DFT results

## zinc metasilicate (space group Imm2)
MACE-MPA-0 (machine-learned potential) results
bulk modulus: 194 GPa
measured: ZnSiO3 (ilmenite): bulk modulus 216 GPa (K' assumed 4, static compression XRD)

## B2 cobalt monoaluminide
GGA-PBEsol results
bulk modulus: 194 GPa
measured: bulk modulus 162 GPa

## Sn4SiSe10 (space group P-3m1)
optB88-vdW results
bulk modulus: 32 GPa

## cobalt metal (space group Fm-3m)
RPBE results
bulk modulus: 184 GPa
measured: bulk modulus 182 GPa (300 K)

## YPaO4 (space group I41/amd)
MACE-MPA-0+D3(BJ) (machine-learned potential) results
bulk modulus: 204 GPa

## WMoCSi (space group P3m1)
GGA-PBEsol results
bulk modulus: 287 GPa

## PbGeCl4 (space group R-3m)
PET-OMat-S (machine-learned potential) results
bulk modulus: 40 GPa

## FeCoB2 (space group Pmn21)
PET-OMat-S (machine-learned potential) results
bulk modulus: 275 GPa

## LiPd2Sn (space group Fm-3m)
MACE-MPA-0 (machine-learned potential) results
bulk modulus: 94 GPa

## Fe3PtNi8 (space group C2/m)
MACE-MPA-0 (machine-learned potential) results
bulk modulus: 216 GPa

## NaNbO3 (space group R3c)
PET-OMAD-S (machine-learned potential) results
bulk modulus: 111 GPa
measured: NaNbO3 (Pbcm): bulk modulus 157.5 GPa (298 K)

## B1 indium(III) nitride
DFT-LDA results
bulk modulus: 189 GPa
measured: bulk modulus 163 GPa (rock-salt, high-pressure phase, zero-pressure value, energy-dispersive XRD)